[DFT (PBEsol)] TiNi4Al5 (space group P4/mmm): density of states within about 0.2 eV of the Fermi level = 0.502 states/eV per atom
[DFT (r2SCAN)] Hf3PN (space group Cmcm, No. 63): density of states within about 0.2 eV of the Fermi level = 0.263 states/eV per atom, shear modulus (Hill average) = 119.2 GPa, Young's modulus (Hill average) = 296.8 GPa, Poisson's ratio (Hill average) = 0.245, longitudinal speed of sound in a polycrystal = 5.302 km/s, transverse speed of sound in a polycrystal = 3.081 km/s
[DFT (r2SCAN)] Zr4PbSiN2 (space group P2/m), on the lattice of Ti4PbSiN2: density of states within about 0.2 eV of the Fermi level = 0.377 states/eV per atom
[AM05] intermetallic Nb9Cu (space group Cmmm, No. 65): density of states within about 0.2 eV of the Fermi level = 1.159 states/eV per atom
[HSE12s] intermetallic FeIr6Cu (space group P4/mmm, No. 123), -3.6% axial strain in the [110] direction: density of states within about 0.2 eV of the Fermi level = 0.642 states/eV per atom, spin polarisation near the Fermi level = -30.76 %, largest spin moment on one atom = 3.817 μB
[TASK] NaGaBi (space group C2/m), +3.6% shear strain between [100] and [010]: density of states within about 0.2 eV of the Fermi level = 0.022 states/eV per atom
[DFT (r2SCAN)] CaNi3Si2 (calcium nickel silicide) (space group P6/mmm, No. 191), (10-10) in-plane biaxial strain of -1%: density of states within about 0.2 eV of the Fermi level = 0.589 states/eV per atom, energy relative to the unstrained cell = 2.627 meV/atom, mean in-plane stress, positive in tension = -3.001 GPa
[MVS] manganese aluminum boride MAB phase: density of states within about 0.2 eV of the Fermi level = 0.679 states/eV per atom, spin polarisation near the Fermi level = -30.66 %, largest spin moment on one atom = 2.317 μB [measured: ordered moment 0.71 μB (for Mn, at 1.6 K, by neutron diffraction)]
[DFT (PBEsol)] Ru2BaSiP (space group I4mm, No. 107), under uniaxial strain of -3% in the [001] direction, other dimensions fixed: density of states within about 0.2 eV of the Fermi level = 0.376 states/eV per atom, energy relative to the unstrained cell = 4.147 meV/atom, uniaxial stress, positive in tension = -2.431 GPa
[BEEF-vdW] intermetallic TaV5Rh2 (space group P-4m2, No. 115), (001) in-plane biaxial strain of +1% (remark: doubtful: the average over energy may be far from the value at the Fermi level itself, and can even change the other way): density of states within about 0.2 eV of the Fermi level = 0.880 states/eV per atom
[WC] intermetallic Rh3IrAl4 (space group P4/mmm, No. 123), at p = 2.5 GPa: density of states within about 0.2 eV of the Fermi level = 0.295 states/eV per atom
[hybrid DFT (HSE06)] intermetallic LuPt2Al (space group Fm-3m, No. 225), lattice parameters set to ScPt2Al values: density of states within about 0.2 eV of the Fermi level = 0.326 states/eV per atom, mean Fermi velocity = 9.817 10⁵ m/s
[MS0] intermetallic Be2Hf (space group P6/mmm, No. 191), +1.5% axial strain in the [11-20] direction: density of states within about 0.2 eV of the Fermi level = 0.523 states/eV per atom, mean Fermi velocity = 4.932 10⁵ m/s, energy relative to the unstrained cell = 2.141 meV/atom, uniaxial stress, positive in tension = 3.527 GPa
[DFT (PBEsol)] intermetallic Co4PdPt3 (space group Cm, No. 8), under +2.25% shear between [100] and [010]: density of states within about 0.2 eV of the Fermi level = 0.950 states/eV per atom, spin polarisation near the Fermi level = -70.04 %, largest spin moment on one atom = 1.902 μB, shear stress = 1.860 GPa
[DFT (PBEsol)] AlGa2NiPd2Ti3 (space group Amm2, No. 38): density of states within about 0.2 eV of the Fermi level = 0.688 states/eV per atom
[DFT (PBEsol)] intermetallic Ca2Pt (space group R-3m, No. 166), lattice parameters set to Ba2Pt values: density of states within about 0.2 eV of the Fermi level = 0.477 states/eV per atom, mean Fermi velocity = 4.071 10⁵ m/s
[DFT (LDA)] Ca2NiGe2 (space group C2/m): density of states within about 0.2 eV of the Fermi level = 0.511 states/eV per atom
[hybrid DFT (HSE06)] Sc3InO (scandium indium oxide) (space group Pm-3m, No. 221), +1% axial strain in the [111] direction: density of states within about 0.2 eV of the Fermi level = 0.506 states/eV per atom
[DFT (r2SCAN)] SnGe (space group C2/m), +1.6% biaxial strain in the (001) plane, other dimensions held: density of states within about 0.2 eV of the Fermi level = 0.024 states/eV per atom, energy relative to the unstrained cell = 5.324 meV/atom, mean in-plane stress, positive in tension = 1.943 GPa
[rev-vdW-DF2] 1T-MoS2 (space group P-3m1), at 2 GPa: density of states within about 0.2 eV of the Fermi level = 0.433 states/eV per atom, mean Fermi velocity = 3.904 10⁵ m/s
[rev-vdW-DF2] yttrium platinum borocarbide (space group I4/mmm, No. 139), under uniaxial strain of +2% in the [001] direction, other dimensions fixed: density of states within about 0.2 eV of the Fermi level = 0.370 states/eV per atom
[DFT (r2SCAN)] Pt2GeSi2 (space group P63/mmc, No. 194), lattice parameters set to Pt2SnSi2 values: density of states within about 0.2 eV of the Fermi level = 0.348 states/eV per atom
[OFR2] YCo2Si2 (yttrium cobalt silicide) (space group I4/mmm, No. 139), at p = 20 GPa: density of states within about 0.2 eV of the Fermi level = 0.455 states/eV per atom
[PBEsol+SOC] intermetallic CrNi3 (space group Pmmm, No. 47): density of states within about 0.2 eV of the Fermi level = 1.307 states/eV per atom, largest spin moment on one atom = 0.299 μB, largest orbital moment on one atom, in size = 0.002 μB